DFT results

## cubic ordered Ta0.5Nb0.5W0.5Mo0.5 (F-43m), +2.25% axial strain in the [001] direction
MS1 results
volume: 17 Å³ per atom

## monoclinic Sr2SbTaO6 (C2/m), P = 6 GPa
PBEsol results
volume: 14 Å³ per atom

## monoclinic Zr2V2B3 (C2/m), biaxially strained by -1% in the (010) plane
r2SCAN results
volume: 14 Å³ per atom

## tetragonal Fe2NiB (I-4)
PET-OMat-S (machine-learned potential) results
volume: 10 Å³ per atom

## orthorhombic ordered Zr0.75Ti0.25Se2 (Cmmm)
MACE-MPA-0 (machine-learned potential) results
volume: 26 Å³ per atom

## tetragonal LaAg2Ga2 (I4/mmm)
PET-OMat-S (machine-learned potential) results
volume: 22 Å³ per atom

## rhombohedral Ga4B3Sb7 (R3)
PBEsol results
volume: 23 Å³ per atom

## monoclinic ordered Rb0.5K0.5Cu2Cl2I (Pm), biaxially strained by +3% in the (100) plane
PET-OMat-S (machine-learned potential) results
volume: 28 Å³ per atom

## orthorhombic YCd3 (Cmcm), P = 2 GPa
r2SCAN+SOC results
volume: 24 Å³ per atom
experiment: YCd3 (Cmcm) at ambient pressure: volume = 23.13 Å³/atom (diffraction)

## orthorhombic Ca5Ga2P4 (Cmce), P = 6 GPa
PBEsol results
volume: 23 Å³ per atom

## orthorhombic CuC2N3 (Pnma), biaxially strained by -1% in the (001) plane
PBEsol results
volume: 14 Å³ per atom

## TaTi3C2Ge2 (Pmm2), +0.8% uniaxial strain along [001]
r2SCAN results
volume: 14 Å³ per atom